DFT results

With DFT-r2SCAN, we obtain for cubic GdMnNi4 (F-43m) a volume of 13.7 Å³ per atom.
Calculations on tetragonal SnF4 (I4/mmm) with optB86b-vdW yield a volume of 13.4 Å³ per atom. Experiment gives it a volume of 13.01 Å³/atom (diffraction).
Calculations on tetragonal KBa3Bi4O12 (P-42m) with r²SCAN+rVV10 yield a volume of 15.9 Å³ per atom.
With DFT-r2SCAN, we obtain for orthorhombic Ta2MoTc2 (Cmmm) a volume of 15.9 Å³ per atom.
With DFT-r2SCAN, we obtain for MgZnO2 (P-4m2) a volume of 11.8 Å³ per atom.
With DFT-r2SCAN, we obtain for monoclinic Zn4In5RhV2O18 (C2/m) a volume of 11.6 Å³ per atom.
With DFT-r2SCAN, we obtain for orthorhombic LaScSe3 (Pnma) a volume of 25.9 Å³ per atom.
Calculations on tetragonal Be2NiO3 (P42/mmc) with HSEsol yield a volume of 7.6 Å³ per atom.
Calculations on CsSrAsO3 (P3) with DFT-r2SCAN yield a volume of 21.0 Å³ per atom.
Calculations on Cu2Ti3Nb2O12 (C2) with DFT-HSE06 yield a volume of 12.5 Å³ per atom.
With DFT-r2SCAN, we obtain for half-Heusler MgAgSb a volume of 24.6 Å³ per atom. Measurements on MgAgSb (I-4c2) find a volume of 22.27 Å³/atom (diffraction).
With DFT-r2SCAN, we obtain for triclinic CdIn7Ga2ON9 (P1) a volume of 14.7 Å³ per atom.
With DFT-r2SCAN, we obtain for rhombohedral Sc5MgB4N4 (R-3m) a volume of 10.8 Å³ per atom.
With r²SCAN+U, we obtain for monoclinic Hg2Ni3O8 (C2/m) a volume of 11.1 Å³ per atom.
With DFT-r2SCAN, we obtain for rhombohedral RbKHfTaON3 (R3m) a volume of 14.5 Å³ per atom.
Calculations on orthorhombic CsAu5Ga8 (Cmmm) with r²SCAN+rVV10 yield a volume of 21.2 Å³ per atom.
Calculations on In2Sn (P-3m1) with DFT-r2SCAN yield a volume of 26.7 Å³ per atom.
With DFT-r2SCAN, we obtain for orthorhombic TaWC2 (Imm2) a volume of 10.9 Å³ per atom.
With r²SCAN+U, we obtain for cubic quadruple perovskite CdMn7O12 a volume of 10.1 Å³ per atom.
With DFT-HSE06, we obtain for CuAlS2 (Pmc21) a volume of 18.7 Å³ per atom. In the lab, CuAlS2 (I-42d) shows a volume of 18.38 Å³/atom (diffraction).
With DFT-r2SCAN, we obtain for monoclinic CsTlZrTe2Se (P21/c) a volume of 38.0 Å³ per atom.
Calculations on orthorhombic CuTe5 (Cmcm) with r²SCAN+rVV10 yield a volume of 28.6 Å³ per atom.
With DFT-r2SCAN, we obtain for triclinic Tl2HgS2 (P-1) a volume of 29.2 Å³ per atom.
Calculations on orthorhombic HgAlSbTe (Pmm2) with DFT-r2SCAN yield a volume of 32.3 Å³ per atom.
With DFT-r2SCAN, we obtain for orthorhombic Ca3OsN3 (Cmcm) a volume of 15.6 Å³ per atom.
With rev-vdW-DF2, we obtain for MoO3 (P-1) a volume of 13.9 Å³ per atom. In the lab, MoO3 (Pnma) shows a volume of 12.69 Å³/atom (diffraction).
With DFT-r2SCAN, we obtain for Ca4RuSi (P4/nmm) a volume of 31.8 Å³ per atom.
With DFT-PBEsol, we obtain for monoclinic MnSiP5 (Cm) a volume of 14.8 Å³ per atom.
Calculations on hexagonal TiP (P63/mmc) with DFT-PBEsol yield a volume of 15.0 Å³ per atom.
With DFT-r2SCAN, we obtain for monoclinic TbB3O6 (C2) a volume of 11.7 Å³ per atom. As measured, TbB3O6 (C2/c) has a volume of 9.72 Å³/atom (293 K, diffraction).
With r²SCAN+U, we obtain for tetragonal WSi2O6 (I-42m) a volume of 22.3 Å³ per atom.
Calculations on rhombohedral LuPaO4 (R-3m) with DFT-r2SCAN yield a volume of 12.7 Å³ per atom.